At the TASK level, molybdic anhydride-II [P2₁/m] shows a calculated band-gap energy of 2.67 eV. Experiment gives MoO3 (orthorhombic layer structure, Pbnm, Pnma) a band gap of 3.05 eV (298 K). At the PBEsol level, orthorhombic ordered Cd₀.₇₅Zn₀.₂₅O [Cmmm] shows a formation energy from the elements of -1.10 eV atom⁻¹. At the r2SCAN+SOC level, SrAg2PbGe [Imm2] (on the lattice of SrAg2GaGe) shows a mean density of states in a window of roughly ±0.2 eV centred on EF of 0.296 states/eV per atom. According to WC, orthorhombic Li₂MgCl₄ [Cmmm] has a K0 of 25 GPa. At the HISS level, Nb3MoCN2 [Imm2] shows a mean density of states in a window of roughly ±0.2 eV centred on EF of 0.273 states/eV per atom. At the HSE06 level, Ir2Pt [Immm] shows a mean density of states in a window of roughly ±0.2 eV centred on EF of 0.885 states/eV per atom and an average band velocity magnitude at EF of 5.526 10⁵ m/s. At the r2SCAN level, monoclinic ordered Cs₀.₅K₀.₅BiO₂ [C2] shows an average distance from Cs to its 6 nearest neighbors of 3.020 Å. At the PBEsol level, monoclinic CuAu₃Ag₈ [C2/m] (remark: doubtful: the cell and its end members may not have kept one structure) shows an E_mix (ref. AuAg₂ and CuAg₂, both Immm) of 6.693 meV per atom. According to HSE06, B20 PtAl [P2₁3] has a formation energy from the elements of -1.24 eV atom⁻¹. As measured, it has a formation enthalpy of -199.9 kJ/mol (quoted from the de Boer and Pretorius compilations). According to PBEsol, hexagonal YPdAl has a calculated band-gap energy of 0.00 eV. According to PBEsol, NbW2RuN4 [P3m1] (remark: without LO-TO splitting) has a top zone-centre optical mode of 642 1/cm. At the PBEsol level, wolframite-type zinc molybdenum oxide (-4.5% biaxial strain parallel to (100), zero out-of-plane strain) (remark: without LO-TO splitting) shows a top zone-centre optical mode of 911 1/cm. In the lab, unstrained ZnMoO4 (P2/c) shows a highest zone-centre phonon of 878 cm⁻¹ (powder, FT-Raman). According to r2SCAN, tetragonal Pd₂Cu₂InSn [I4mm] ((110) biaxial strain, ε = +1.6%) has a relative change in the (110) interplanar spacing of -1.319 %. According to r2SCAN, monoclinic yttrium orthoniobate (YNbO₄) [P2/c] has a K0 of 162 GPa. According to PBEsol, tetragonal InAl₂Sb₃ [I4̄m2] (remark: without LO-TO splitting) has a top zone-centre optical mode of 323 1/cm. According to mBJ, cubic barium metasilicate (BaSiO₃) [Pm3̄m] (fixed SrSiO₃ cell) has a calculated band-gap energy of 4.08 eV. According to r2SCAN, orthorhombic ordered Cs₀.₇₅Rb₀.₂₅Br₀.₇₅I₀.₂₅ [Amm2] has a formation energy from the elements of -2.04 eV atom⁻¹. At the GFN1-xTB (tight binding) level, hexagonal ordered Si₀.₅Sn₀.₅ [P6̄m2] (at 1 GPa) shows a wavenumber of the lowest-lying optical phonon at the Brillouin zone centre (negative if imaginary) of 38.63 1/cm. According to DD-PBE0, CdZn3S2Se2 [Amm2] (on the lattice of MgZn3S2Se2) has a calculated Eg^dir of 2.423 eV. At the HSEsol level, monoclinic Ga₂SSe₂ [Cm] shows a calculated Eg^dir of 1.632 eV. According to PBEsol+SOC, rhombohedral KSmTe₂ [R3̄m] has a calculated band-gap energy of 0.00 eV. At the PET-MAD-S 1.6 (machine-learned potential) level, tetragonal LiAgAl₂Se₄ [I4̄] shows a K0 of 46 GPa. At the r2SCAN+SOC level, orthorhombic CaZnAl [Imma] shows a formation energy from the elements of -0.33 eV atom⁻¹. According to r2SCAN, Th2N2Se [P-3m1] (+1% uniaxial strain along [1-100]) (remark: without LO-TO splitting) has a top zone-centre optical mode of 492 1/cm. According to AM05, AlIn2GaS2Se4 [P1] has an average volume per atom of 26.5 Å³/atom. At the PET-OMAD-S (machine-learned potential) level, In2Ga3P4Sb [Cm] shows a longitudinal sound speed in the polycrystalline material of 4.824 km s⁻¹, a polycrystalline transverse sound velocity of 2.691 km s⁻¹ and a Debye characteristic temperature from elastic data of 310.6 K. At the HSE06 level, wurtzite boron monoarsenide [P6₃mc] shows a calculated band-gap energy of 1.82 eV. As measured, BAs (zincblende, F-43m) has a band gap of 1.82 eV. At the PBEsol level, rhombohedral Na₂NiO₂ [R3̄m] shows an average volume per atom of 13.6 Å³/atom. As measured, Na2NiO2 (Cmc21) has a volume of 11.84 Å³/atom (diffraction). According to LDA, tetragonal Sr₂PdAuN [P4/mmm] has a mean density of states in a window of roughly ±0.2 eV centred on EF of 0.265 states/eV per atom. At the WC level, tetragonal ScPt₆Cu [P4/mmm] shows a mean density of states in a window of roughly ±0.2 eV centred on EF of 0.937 states/eV per atom. At the r2SCAN level, rhombohedral In₂Al₅P₃As₄ [R3m] (-3% strain applied along the [0001] axis) (remark: without LO-TO splitting) shows a top zone-centre optical mode of 471 1/cm. At the PET-OMAD-S (machine-learned potential) level, tetragonal YNi₂Si₂ [I4/mmm] ((110) biaxial strain, ε = -1%) shows an average volume per atom of 14.4 Å³/atom. Experiment gives unstrained YNi2Si2 (I4/mmm) a volume of 14.97 Å³/atom (diffraction).